cubic BaZrO3 [Pm-3m], +2% biaxial strain in the (111) plane by MACE-MPA-0 (machine-learned potential) => E(ε) − E(0) 10.18 meV per atom, average in-plane normal stress (+ tensile, − compressive) 5.184 GPa
Pd by MEAM (force field) => bulk modulus 196 GPa [experiment: bulk modulus 180.8 GPa (298 K, isothermal)]
wurtzite MgTe [P63mc] by PET-MAD-S 1.6 (machine-learned potential) => V/N 33.8 Å³ per atom [experiment: volume 33.00 Å³/atom (diffraction)]
PtNi3 [#65] by PBEsol => ΔEf -0.04 eV per atom
ordered CdS0.75Se0.25 [#156] by r2SCAN => ΔEf -0.81 eV per atom
SnSi3O8 [C2] by rigid-ion Morse (force field) => lowest zone-center optical phonon frequency (negative if imaginary) 87.41 cm^-1
MnS2 [#205], NM calculation by r2SCAN (remark: doubtful) => density of states within about 0.4 eV of the Fermi energy 1.280 states/eV per atom
FeCoNi2 [#119] by PBE => density of states within about 0.2 eV of the Fermi energy 1.061 states/eV per atom, mean Fermi velocity ⟨vF⟩ 2.476 10⁵ m/s, spin polarization around the Fermi energy -69.20 %, maximum local spin moment 2.679 μB, free-carrier plasma energy averaged over all directions 5.774 eV, unscreened plasma energy in the basal plane 5.748 eV
Mo3S4Se2, two-dimensional structure by LDA => lattice parameter along the a axis 3.161 Å, lattice constant b 16.41 Å, mean nearest-neighbor separation 2.403 Å, vertical height h between the lowest and highest atoms 3.268 Å, min. Se–1NN distance 2.496 Å, distance from Se to its farthest first-shell neighbor 2.501 Å
ordered ZnSn0.5Ge0.5O3 [#146] by rigid-ion Morse (force field) => lowest zone-center optical phonon frequency (negative if imaginary) 133.6 cm^-1
BN, two-dimensional structure, both in-plane lattice constants changed by +0.75% by non-SCC DFTB+LJ (tight binding) => E(ε) − E(0) 3.549 meV per atom, average in-plane stress σ2D (+ tensile, − compressive) 2.691 N/m
ordered Cd0.25Zn0.75S [#8], P = 12 GPa by PBE => lattice parameter along the a axis 13.97 Å, lattice constant b 3.731 Å, c-axis lattice parameter 6.493 Å, ρ 4.818 g/cm^3, mean nearest-neighbor separation 2.280 Å, mean S-site bond distance (CN = 4) 2.308 Å